DFT results

At the PET-OMat-S (machine-learned potential) level, Hf3ZrO8 [C2/m] shows a volume of 13 Å³/atom. According to PBEsol, monoclinic Ba2V3O9 [P21, no. 4] (+1.5% uniaxial strain parallel to [001]) has a volume of 15 Å³/atom. In experiments on unstrained Ba2V3O9 (P21), the volume is 14.70 Å³/atom (diffraction). At the r2SCAN level, Ba4GeS5 [I4] (at 2 GPa) shows a volume of 30 Å³/atom. At the PET-OMat-S+D3(BJ) (machine-learned potential) level, orthorhombic CaSn2Se3 [Immm, no. 71] shows a volume of 27 Å³/atom. At the HSE06 level, tetragonal ZrNbSb [I4/mmm, no. 139] shows a volume of 21 Å³/atom. At the PBEsol level, Rb5NaSOTe [P4mm] shows a volume of 41 Å³/atom. According to LDA, InAlN2 [R-3m] has a volume of 10 Å³/atom. At the HISS level, L12 ZrAl3 (at 3 gigapascals) shows a volume of 17 Å³/atom. When ZrAl3 (I4/mmm) at ambient pressure is measured, the volume is 17.34 Å³/atom (diffraction). At the LDA level, monoclinic RbCdIrBr4Cl2 [C2, no. 5] shows a volume of 30 Å³/atom. According to r2SCAN, orthorhombic MgZrCo [Cmcm, no. 63] (at 6 gigapascals) has a volume of 17 Å³/atom. At the rigid-ion Morse (force field) level, spinel Ni2GeO4 (at 16 gigapascals) shows a volume of 9 Å³/atom. At the PBEsol level, orthorhombic SrCaPb2O6 [Pmc21, no. 26] shows a volume of 14 Å³/atom. At the PBEsol level, AlSiP [R3m] (+1.5% biaxial strain in the (11-20) plane) shows a volume of 21 Å³/atom. According to r2SCAN, tetragonal Cs2NiF5 [P4/mmm, no. 123] (-1.2% uniaxial strain parallel to [001]) has a volume of 21 Å³/atom. At the r2SCAN level, tetragonal CrAu2Pd [P4/mmm, no. 123] shows a volume of 16 Å³/atom. At the MACE-MPA-0 (machine-learned potential) level, tetragonal ZrRu4Ga3 [P4/mmm, no. 123] shows a volume of 15 Å³/atom. At the HSE06 level, B1 ZnTe shows a volume of 24 Å³/atom. When ZnTe (F-43m) is measured, the volume is 28.22 Å³/atom (diffraction). At the r2SCAN level, tetragonal K3H2F [I4/mmm, no. 139] shows a volume of 21 Å³/atom. According to SevenNet-0 (machine-learned potential), open-framework Si (Si24) [Cmcm] has a volume of 22 Å³/atom. In the lab, Si (Fd-3m) shows a volume of 20.02 Å³/atom (300 K, diffraction). According to EAM (force field), Pt2Pd [I4/mmm] has a volume of 15 Å³/atom. At the r2SCAN+rVV10 level, rhombohedral ordered Zr0.75Ti0.25S2 [R-3m, no. 166] (at 2 gigapascals) shows a volume of 21 Å³/atom. According to revTPSS, Mo2P3 [P-6m2] has a volume of 15 Å³/atom. At the rev-vdW-DF2 level, Na3Ag2AuF6 [C2/m] (-0.8% biaxial strain in the (001) plane) shows a volume of 15 Å³/atom. At the HSE06 level, cubic Co3Ni [Pm-3m, no. 221] (at 6 gigapascals) shows a volume of 11 Å³/atom.